We ran CHGNet 0.3.0 (machine-learned potential) on wurtzite ZnTe (space group P63mc) (-1.5% biaxial strain in the (11-20) plane) and found that its volume is 29.5 Å³/atom. Measurements on unstrained ZnTe (P63mc) find a volume of 27.59 Å³/atom (diffraction).